Computed values

PBEsol run on Ba2ZrTiO6 (Pmm2), biaxially strained by -1.5% in the (001) plane finished: calculated minimum direct band gap = 2.818 eV
SevenNet-l3i5 (machine-learned potential) run on NaLaZr2O6 (Pmm2) finished: formation enthalpy = -3.10 eV/atom
PET-MAD-S 1.6 (machine-learned potential) run on zirconium(III) nitride (P63/mmc), with the lattice vectors of NbN finished: frequency of the lowest Γ-point optical mode (negative values denote imaginary frequencies) = 212.2 1/cm
r2SCAN+rVV10 run on MnHfSi (P63/mmc), on the lattice of BeHfSi finished: magnetization M = 0.58 Bohr magnetons per atom
PBEsol run on Tl4Au6S5 (P31m) finished: crystal density = 9.409 g/cm^3, mean nearest-neighbour distance = 2.532 Å, cell parameter a = 9.888 Å, lattice parameter c = 4.501 Å, mean radius of the first coordination shell around the thallium site = 3.541 Å
SevenNet-0+D3(BJ) (machine-learned potential) run on hexagonal gallium monophosphide finished: frequency of the lowest Γ-point optical mode (negative values denote imaginary frequencies) = 78.80 1/cm
PBE run on tungstia (P-421m), biaxially strained by +1.5% in the (001) plane, cell otherwise fixed finished: calculated minimum direct band gap = 1.602 eV [lab value: unstrained WO3 (P21/c): smallest direct gap 3.5 eV (direct optical gap, photoelectrochemical)]
r2SCAN run on BN (F-43m) finished: average high-frequency dielectric constant = 4.454, polarization-averaged long-wavelength refractive index = 2.111, Δn (ne − no) = 0.000 [lab value: electronic permittivity 4.5, refractive index 2.1 (zinc blende, 300 K, infrared); BN (hexagonal layered (hBN), P63/mmc): size of the birefringence 0.9 (single crystal, at 250 nm, optically negative, imaging spectroscopic ellipsometry)]